Compound  Space group  Case  Theory  Cell volume per atom [Å³/atom]  experiment
FrCsAgTlCl6  F-43m, #216  -  GGA-PBEsol  28.9  -
LaPdGe2Si  I4mm, #107  -  HSE  19.4  -
Ta4W4TiRu  P-1  -  PET-OMat-S (machine-learned potential)  16.7  -
SrCO3 (strontium carbonate)  R3m, #160  +1% [1-100] uniaxial strain  PBEsol+D3(BJ)  12.0  unstrained SrCO3 (Pnma): volume 12.84 Å³/atom (diffraction)
InAlS3  Cmc21, #36  -  rVV10  22.9  -
Pd2In3  P-3m1, #164  +2% [11-20] uniaxial strain  HSE  20.2  -
AuIn3  Pmm2  -  GGA-PBEsol  22.5  -
Cu2ZnSnSe4  I-42m  -1% biaxial strain in the (110) plane  r2SCAN+D3(BJ)  22.4  unstrained Cu2ZnSnSe4 (I-42m): volume 22.93 Å³/atom (diffraction)
HfTiAg  P4/nmm  -  r²SCAN  18.7  -
LaZn2Ge2  P-3m1, #164  -  HSE  22.3  -
CuIr3  Cmmm, #65  +1.2% [100] uniaxial strain  optB88-vdW  14.2  -
MgCd2STe2  C2  -  GGA-PBEsol  27.0  -
LiTl  Pm-3m  -  LDA  18.9  volume 20.32 Å³/atom (diffraction)
delta-AuSn  -  +3% [1-100] uniaxial strain  PBEsol+SOC  22.5  unstrained AuSn (P63/mmc): volume 22.35 Å³/atom (diffraction)
ZnSi  Pnma, #62  -  r2SCAN+SOC  16.7  -
Be3N2  P63/mmc  -  GGA-PBEsol  6.8  Be3N2 (Ia-3): volume 6.75 Å³/atom (diffraction)
B3N2P  I-4m2, #119  P = 6 GPa  vdW-DF3-opt1  7.5  -
ZrSSe  P3m1  +3% biaxial strain in the (0001) plane  r2SCAN+rVV10  25.3  -
Sr3ZnO  Pm-3m, #221  -  SevenNet-0 (machine-learned potential)  27.8  -
BaMg4La  F-43m, #216  -  r²SCAN  30.9  -
Pb5GeSn4  I-4m2  at 4 GPa  HSE  33.9  -
Bi2AsSe2  C2/m  -  GGA-PBEsol  26.7  -
Hf5Ru3  P4/mmm, #123  -  vdW-DF3-opt1  17.6  -
ZrVSn  I4/mmm, #139  -  HSE  19.3  -